DFT results

At the DFT-PBE level, LaIr (space group No. 63) shows an enthalpy of formation of -0.65 eV atom⁻¹.
At the DFT (r2SCAN) level, DyCo2B2 (space group No. 139) shows an enthalpy of formation of -0.54 eV atom⁻¹.
According to DFT (r2SCAN), calcium antimonide (space group No. 62) has an enthalpy of formation of -1.20 eV atom⁻¹. Experiment gives Ca3Sb2 (phase not stated) a formation enthalpy of -174 kcal/mol (298 K).
At the DFT (r2SCAN) level, MnHfN2 (space group No. 13) shows an enthalpy of formation of -1.29 eV atom⁻¹.
At the HSE06+D3 level, Be2Al3As3I4 (space group No. 20) shows an enthalpy of formation of -0.56 eV atom⁻¹.
At the DFT (r2SCAN) level, LiCaN (space group No. 62) shows an enthalpy of formation of -0.78 eV atom⁻¹. Experiment gives it a formation enthalpy of -217 kJ/mol, or -0.749 eV/atom (powder, high-temperature oxide melt drop solution calorimetry).
According to r2SCAN+rVV10, Pd(NO3)2 (space group P21/c) has an enthalpy of formation of -0.35 eV atom⁻¹. When Pd(NO3)2 (phase not stated) is measured, the formation enthalpy is -272 kJ/mol (298 K, anhydrous).
At the BEEF-vdW level, Gd2BiO4Cl (space group No. 99) shows an enthalpy of formation of -2.69 eV atom⁻¹.
According to optB86b-vdW, K4In2O3 (space group No. 12) has an enthalpy of formation of -1.25 eV atom⁻¹.
At the DFT-PBE level, BaAl2 (space group No. 191) shows an enthalpy of formation of -0.20 eV atom⁻¹.
At the DFT (r2SCAN) level, LaIrZn (space group Pnma) shows an enthalpy of formation of -0.68 eV atom⁻¹.
At the DFT (r2SCAN) level, Pd5As (space group No. 12) shows an enthalpy of formation of -0.27 eV atom⁻¹.
At the r2SCAN+rVV10 level, GdTeI (space group Pmmn) shows an enthalpy of formation of -1.62 eV atom⁻¹.
According to DFT-PBE, CsTa2CP2 (space group No. 123) has an enthalpy of formation of -0.33 eV atom⁻¹.
At the DFT (r2SCAN) level, Li7Mg2Ga7O16 (space group No. 7) shows an enthalpy of formation of -2.29 eV atom⁻¹.
At the DFT-PBE level, SrAgAs (space group No. 194) shows an enthalpy of formation of -0.80 eV atom⁻¹.
According to DFT (r2SCAN), Mg2Au3TaO6 (space group C2/m) has an enthalpy of formation of -1.93 eV atom⁻¹.
At the r2SCAN+rVV10 level, K2PdP2 (space group No. 141) shows an enthalpy of formation of -0.56 eV atom⁻¹.
At the r2SCAN+rVV10 level, antifluorite lithium selenide shows an enthalpy of formation of -1.42 eV atom⁻¹. When it is measured, the formation enthalpy is -442.3 kJ/mol (calorimetry).
At the DFT (r2SCAN) level, Ac8(AsO3)7(AsO4) (space group Pm) shows an enthalpy of formation of -2.68 eV atom⁻¹.
At the DFT (r2SCAN) level, Cu5Hg2Ga5Cl24 (space group No. 3) shows an enthalpy of formation of -1.01 eV atom⁻¹.
According to DFT (r2SCAN), EuAlSiH (space group No. 156) has an enthalpy of formation of -0.57 eV atom⁻¹.
At the DFT (r2SCAN) level, Ca2NiPt (space group No. 221) shows an enthalpy of formation of -0.41 eV atom⁻¹.
According to DFT (r2SCAN), aluminum diboride (space group No. 191) has an enthalpy of formation of -0.04 eV atom⁻¹. Experiment gives it a formation enthalpy of -66.94 kJ/mol (298 K).
At the r2SCAN+rVV10 level, lithium hexafluorozirconate (space group No. 162) shows an enthalpy of formation of -3.73 eV atom⁻¹.
According to DFT (r2SCAN), BaMg3PbBiF (space group No. 129) has an enthalpy of formation of -1.27 eV atom⁻¹.
At the r2SCAN+rVV10 level, K2Au2ZrTe4 (space group P42/mcm) shows an enthalpy of formation of -0.83 eV atom⁻¹.
At the DFT-PBEsol level, LaRuGe (space group P4/nmm) shows an enthalpy of formation of -0.69 eV atom⁻¹.
According to DFT (r2SCAN), Zr2FeCo (space group No. 225) has an enthalpy of formation of -0.18 eV atom⁻¹.
According to DFT (r2SCAN), PdPtSi3 (space group No. 186) has an enthalpy of formation of -0.40 eV atom⁻¹.
At the DFT (r2SCAN) level, cobalt diphosphide (space group No. 14) shows an enthalpy of formation of -0.52 eV atom⁻¹.
According to DFT (r2SCAN), Pa2Sb (space group I4/mmm) has an enthalpy of formation of -0.40 eV atom⁻¹.